Simulation summary

GdCo3Ni2 (Cmmm, no. 65)
functional: WC
remark: not the ground state; doubtful: it includes the strain energy of another functional's geometry
excess enthalpy over a mechanical mixture of P6/mmm GdNi5 and P6/mmm GdCo5: 26.00 meV per atom

LaCoSi (P4/nmm), (100) surface, 8.0 Å film
functional: DFT (r2SCAN)
E_vac − EF: 2.93 eV
expt.: LaCoSi (P4/nmm): work function 2.7 eV

platinum ditelluride, indium substituting for platinum in a sheet, 14.3% In
functional: DFT (PBEsol)
E_vac − EF: 4.94 eV

CdTaVO6 (Cm)
functional: DFT (PBEsol)
unit cell dimension a: 9.641 Å
unit-cell parameter b: 3.689 Å
unit-cell edge length c: 6.994 Å
calculated density: 6.478 g/cm³
average nearest-neighbor distance: 1.851 Å
angle between the a and c axes of the conventional cell: 114.9 °

Ag2CuNiIn8 (P422)
functional: DFT (PBEsol)
DOS within ~0.4 eV of EF: 0.391 states/eV per atom
excess enthalpy over a mechanical mixture of I422 AgCuIn4 and I422 AgNiIn4: -0.844 meV per atom

FeNiB2 (Pmn21, no. 31)
functional: DFT (LDA)
DOS within ~0.4 eV of EF: 0.480 states/eV per atom

AgCd (Pm-3m, no. 221), (110)-oriented surface, 7.0 Å film
functional: DFT (PBEsol)
average nearest-neighbor distance: 2.862 Å
height difference between the highest and lowest nuclei in the film: 4.961 Å
separation of the closest pair of atoms: 2.851 Å

ordered Ga0.5Al0.5As (R3m, no. 160), (11-20)-oriented surface, 4.0 Å film
functional: DFT (PBEsol)
valence band maximum below the vacuum level: 5.44 eV

TaNbC2 (P-6m2)
functional: r2SCAN+SOC
DOS within ~0.4 eV of EF: 0.679 states/eV per atom

ordered In0.5Ga0.5As0.75P0.25 (Cm, no. 8)
functional: HSEsol
calculated bandgap: 0.70 eV

Pb6S3SeTe2 (P2/m, no. 10), indium substituting for lead (next to 4 S and 2 Te), 1 in 12
functional: MACE-MPA-0 (machine-learned potential)
substitution energy E_sub: 0.37 eV

CoRu (R-3m, no. 166), (11-20)-oriented surface, 9.0 Å film
functional: DFT (PBEsol)
DOS within ~0.2 eV of EF: 1.486 states/eV per atom
spin polarization near the Fermi level: -14.48 %
largest local magnetic moment (spin contribution): 1.503 μB

SnSTe (Pm, no. 6)
functional: DFT (LDA)
DOS within ~0.4 eV of EF: 0.392 states/eV per atom

ordered Sn0.75Ge0.25O2 (C2/m, no. 12), neutral tin-site vacancy (site 2 of 2), 36-atom cell, from the pure elements
functional: PBE+D3(BJ)
remark: doubtful: it includes the strain energy of another functional's geometry
formation enthalpy: 12.09 eV

antimony sulfoiodide (Pnma, no. 62), tellurium substituting for iodine, 1 in 8
functional: PBE+D3(BJ)
unit cell dimension a: 8.430 Å
unit-cell parameter b: 4.057 Å
unit-cell edge length c: 9.997 Å
mean distance between the dopant and its 2 nearest neighbours: 3.009 Å
relative change in mean atomic volume: -1.106 %

PbSnTe2, (110) film, about 10 Å thick ({100} on the underlying cubic axes), with Ge for the outermost Sn
functional: PBE0@PBE
calculated smallest direct gap: 1.442 eV